rhombohedral WSSe (R3m), +0.5% biaxial strain in the (0001) plane by BEEF-vdW → calculated Eg^dir 1.627 eV; vs measured: WSSe (alloy, P63/mmc): optical gap = 1.77 eV (1 layer, micro-photoluminescence peak)
monoclinic InGaBAlSb4 (Pm) by BLYP → calculated band gap 0.00 eV
monoclinic SrHfV2O8 (C2/m), +1.5% uniaxial strain along [001] by vdW-DF2 → average volume per atom 16.4 Å³ per atom
InGa2P3 (I-4m2) by DD-RSH-CAM → calculated band gap 1.99 eV
monoclinic HgAlTlSnBr4 (Cm) by HSE06 → calculated band gap 1.22 eV
orthorhombic TaWV2S8 (Pmm2), +0.8% biaxial strain in the (010) plane by r2SCAN+D3(BJ) → lowest ω_opt(Γ) (< 0 if imaginary) 26.27 cm-1
CaCo2SiP (Fmm2) by rev-vdW-DF2 → density of states within about 0.4 eV of the Fermi energy 0.657 states/eV per atom
cubic Ca3Y (Pm-3m) by HSE06 (remark: without LO-TO splitting) → maximum zone-center phonon frequency (no LO-TO splitting) 177 cm-1
tetragonal CaPdAlSi2 (I-4m2) by MS0 → E_f -0.58 eV per atom
orthorhombic MgCdSeS (Pmm2) by PBEsol → calculated band gap 0.68 eV
tetragonal Ba2Y2LiAg3 (I4mm) by WC → density of states within about 0.4 eV of the Fermi energy 0.893 states/eV per atom
tetragonal K2SrLa3Ca6 (I4mm) by PBEsol → K0 13 GPa